Calculated properties

* Mg23ZnSb4As4N8 (P4/mmm, #123): r²SCAN net magnetic moment μ 0.00 Bohr magnetons per atom
* InAsS3 (Cmc2_1, #36): HSE06 computed smallest direct band-gap energy E_g,dir 2.08 eV, bandgap calculated with spin–orbit coupling (SOC) 1.47 eV
* (001)-oriented Cs2Pd3Te4 surface (Fmmm, #69): r2SCAN+rVV10 surface energy σ 0.16 J/m^2
* Pd2GaSn3 (Pcca), (021) surface: r²SCAN surface energy σ 0.73 J/m^2
* BaMn4FeGe2Sb (P4/mmm): r²SCAN V/N 19.9 Å³/atom
* Sc6Pd6CuAl16 (Fm-3m, #225): r²SCAN K_0 120 GPa
* (311)-oriented C54 niobium disilicide surface, slab: large: the study of adsorption in BEEF-vdW (on RPBE's structures) σ_BEEF-vdW(ΔE_ads(H)) 0.06 eV
* Hf3Pd2Te (I4/mmm, #139): r²SCAN V/N 23.4 Å³/atom
* RbW2O4F5 (P2/c, #13): HSE06+D3 computed smallest direct band-gap energy E_g,dir 5.44 eV, bandgap calculated with spin–orbit coupling (SOC) 4.45 eV, ρ_calc 5.75 g/cm³, formation energy with respect to competing phases 8 meV atom⁻¹
* SrCa2AlO4F (I4/mcm, #140): PBEsol ΔSCF Ce³⁺ Stokes shift 0.17 eV
* PtGeTe (Pca2_1, #29): r2SCAN+rVV10 net magnetic moment μ 0.00 Bohr magnetons per atom
* dolomite calcium magnesium dicarbonate (R-3, #148): r²SCAN K_0 99 GPa [expt.: bulk modulus = 94.9 GPa (dolomite)]
* MgTa2O6 (P321): HSE06 computed bandgap 5.19 eV [expt.: MgTa2O6 (P42/mnm): band gap = 4.28 eV (absorption edge in optical transmission)]
* GeSe (Pca21): r2SCAN+D4 K_0 25 GPa [expt.: GeSe (Pnma): bulk modulus = 37.9 GPa]
* Ca7Mn8Si17O48 (P1, #1): r2SCAN+U (remark: the magnetic order is undecided) max. atomic moment 4.24 μB, saturation magnetisation μ_0M_s 0.12 T, energy advantage of parallel spin alignment over the best alternative arrangement -10 meV per magnetic atom
* AlSbO4 (I41md), (100) surface: r²SCAN surface energy σ 1.39 J/m^2
* K8Gd8O13N3H3 (R-3m, #166): r²SCAN heat of formation -2.36 eV atom⁻¹
* Hf2SbN2 (Fddd, #70): r²SCAN computed bandgap 0.00 eV
* Li2Mo3Se4 (P-1), neutral Se vacancy, Se-rich: r²SCAN formation energy 3.35 eV
* ThSnAsN (P-3m1, #164), spin-unpolarized: r2SCAN+rVV10 heat of formation -1.22 eV atom⁻¹
* Ba4AgHgGeSb (P4/mmm, #123): r²SCAN V/N 35.3 Å³/atom
* WMo2O6 (P42/mnm): r2SCAN+U+rVV10 V/N 11.8 Å³/atom
* NaGa2Hf2N5 (P6_3mc, #186), element: Ga: r2SCAN-L average σ_iso(⁷¹Ga) 1432 ppm, spread of ⁷¹Ga shielding across sites 79 ppm
* (110)-oriented Al4BiSb3 surface (P-43m, #215): r2SCAN+rVV10 surface energy σ 0.71 J/m^2
* zinc blende aluminum monophosphide (F-43m, #216): r2SCAN+rVV10 V/N 20.4 Å³/atom
* La2ZnO2Te2 (P-4m2, #115): HSEsol net magnetic moment μ 0.00 Bohr magnetons per atom
* Ca2OSe (Pmmm, #47): r²SCAN K_0 68 GPa
* Sr3Bi2Se6 (R-3m, #166): HSE06 with spin-orbit coupling offset of the lowest direct bandgap above the fundamental bandgap (HSE06 hybrid functional with spin–orbit interaction) 0.00 eV, HSE06 energy gap without minus with spin-orbit interaction 0.64 eV
* CeThO4 (I4_1/amd, #141): HSE06 computed smallest direct band-gap energy E_g,dir 3.55 eV
* (011)-oriented BeZn5P4 surface (Pmmn, #59): the study of adsorption in HSE06+D4 (starting from r2SCAN's structures) ΔE_ads(CO) at the HSE06-D4 level -0.62 eV
* Sr2CaGa2S5F2 (I-4m2, #119): HSE06 computed smallest direct band-gap energy E_g,dir 0.24 eV
* Pd5AlPb2 (I4/mmm): a learned potential, on a structure that the potential relaxed and DFT didn't volume of the MLFF-optimized structure without DFT optimization 18.16 Å³/atom, formation energy from a machine-learning potential on its own relaxed structure without DFT relaxation -0.366 eV atom⁻¹, MLIP energy above competing phases (MLIP-relaxed structure, no DFT relaxation) 166 meV atom⁻¹